formula; symmetry; case; theory; result; experimental value
hexagonal Ni2In; P63/mmc; compare: mixture; PBEsol against the same mixture relaxed again; energy in PBEsol above the mixture of its competing phases 99 meV per atom; -
Ca3BN3; #123; -; HSE06; calculated least direct gap 1.32 eV; -
KAuI4; P21/c; -; r2SCAN+rVV10; "shear modulus 6 GPa; Young's modulus 15 GPa"; -
RbIr2Sb2; I4/mmm; interstitial He; r2SCAN+rVV10; "binding energy of one added He atom -0.66 eV; volume that one added He atom takes up 8.9 Å³; change of the cell's net moment with one He atom added 0.00 μB"; -
BaZnSiO4; #173; -; an estimate of Ce³⁺'s light (r2SCAN+U ΔSCF and a learned potential's force constants, scaled to measurement); estimated energy of Ce³⁺'s 5d-4f emission 3.60 eV; -
ordered Mg0.125Cd0.875BeGe2P4; #82; -; r2SCANh; volume 19.8 Å³/atom; -
defect chalcopyrite ZnGa2Se4; -; -; r2SCAN+rVV10; "density 5.21 g/cm³; energy above competing phases -28 meV/atom; cohesive energy 3.41 eV/atom"; density = 5.21 g/cm³ (defect chalcopyrite, structure uncertain)
Sc2Co12P7; #174; -; r2SCAN+rVV10; "largest atomic moment 1.17 μB; magnetisation 0.30 T; size of the spin polarisation at Fermi level 21 %; lead of parallel spins over the best other order 18 meV per magnetic atom"; -
NaBi3O4Br2; #38; -; HSE06; calculated band gap 3.20 eV; -
PtIn31Sb32; #215; -; r2SCAN+rVV10; calculated band gap 0.00 eV; -
LiPd; #187; -; r2SCAN; "shear modulus 36 GPa; Young's modulus 94 GPa"; -
Sc2In4O9; P-3c1; (11-20) surface; r2SCAN; surface energy 1.54 J/m2; -
BiCuOTe (2 0 1) surface; #129; -; r2SCAN; surface energy 0.39 J/m2; -
FeRh4Si2; #166; -; r2SCAN; bulk modulus 227 GPa; -
Cu(NH3)2(C2N3)2; #14; -; rev-vdW-DF2; volume 11.2 Å³/atom; volume = 11.93 Å³/atom (298 K, diffraction)
Ni2O3 (10-14) surface; #167; -; r2SCAN; work function 6.45 eV; -
La3AgGeS7; #173; -; HSE06; formation energy -1.71 eV/atom; -
YZn5; #191; -; r2SCAN; formation energy -0.34 eV/atom; -
Ca2Rh3Ge5 (1 0 1) surface; #72; slab: large; the study of adsorption in BEEF-vdW (on RPBE's structures); "spread of the adsorption energy of H over BEEF-vdW's ensemble 0.08 eV; spread of the adsorption energy of S over BEEF-vdW's ensemble 0.11 eV; spread of the adsorption energy of H less that of S over BEEF-vdW's ensemble 0.14 eV"; -
NiAs-type CuSn; P63/mmc; (11-22) surface; r2SCAN; adsorption energy of whole H2O in r2SCAN -0.35 eV; -
Tm2O2S; #164; -; the study of doping limits (r2SCAN, against HSE06's band edges); "n-type doping limit below the conduction-band bottom -0.50 eV; p-type doping limit above the valence-band top -0.01 eV"; -
ZrV2Al4; I4/mmm; -; r2SCAN; volume 16.0 Å³/atom; -
ErSF; #129; -; the study of doping limits (r2SCAN+rVV10, against HSE06's band edges); "n-type doping limit below the conduction-band bottom -1.31 eV; p-type doping limit above the valence-band top -0.07 eV; higher doping limit -0.07 eV"; -
In24RhSi23O72; #5; -; r2SCAN; formation energy -2.31 eV/atom; -